When c-BP is calculated with PET-OMAD-S (machine-learned potential), the volume is 11.5 Å³ per atom. As measured, BP (F-43m) has a volume of 11.77 Å³/atom (diffraction).

When W7Ti in P-4m2 is calculated with r²SCAN, the volume is 16.1 Å³ per atom.

We ran PET-OMat-S (machine-learned potential) on LuN2 in Fm-3m and found that its volume is 12.8 Å³ per atom.

When rhombohedral GaInN4Sc2 in R-3m, no. 166 is calculated with PBEsol, the volume is 11.1 Å³ per atom.

When wurtzite GaN in P63mc, no. 186 (-2% [0001] uniaxial strain) is calculated with LDA, the volume is 11.1 Å³ per atom. In the lab, unstrained GaN (P63mc) shows a volume of 11.52 Å³/atom (diffraction).

We ran PBEsol on β-cristobalite O2Si in I-42d, no. 122 (ε_biax = -1.5% in the (110) plane) and found that its volume is 14.7 Å³ per atom. When unstrained O2Si (P3221) is measured, the volume is 12.55 Å³/atom (diffraction).

We ran PBEsol on wurtzite SZn (ε_biax = +1.6% in the (0001) plane) and found that its volume is 19.6 Å³ per atom. When unstrained SZn (P63mc) is measured, the volume is 19.81 Å³/atom (diffraction).

We ran PBEsol on C in Fd-3m (+0.8% uniaxial strain along [001]) and found that its volume is 5.7 Å³ per atom. Measurements on unstrained C (Fd-3m) find a volume of 5.67 Å³/atom (293 K, diffraction).